{"formula": "MgCd2Hg2Se5", "sg": "C2/m, no. 12", "xc": "LDA", "remark": "doubtful: it includes the strain energy of another functional's geometry", "enthalpy of formation [eV/atom]": -0.52}
{"formula": "C18Br2F10N2S2", "sg": "P21/c", "case": "at 8 GPa", "experiment": "C18Br2F10N2S2 (P21/c) at ambient pressure: volume = 14.10 Å³/atom (110 K, diffraction)", "xc": "rVV10", "V/N [Å3/atom]": 11.1}
{"formula": "Mn4N", "sg": "Pm-3m, no. 221", "case": "under biaxial strain of +1.5% in the (110) plane", "experiment": "unstrained Mn4N (Pm-3m): volume = 11.57 Å³/atom (diffraction)", "xc": "SevenNet-l3i5 (machine-learned potential)", "V/N [Å3/atom]": 10.7}
{"formula": "BaSr2RhO5", "sg": "Immm, no. 71", "xc": "OFR2", "remark": "doubtful: it includes the strain energy of another functional's geometry", "enthalpy of formation [eV/atom]": -2.29}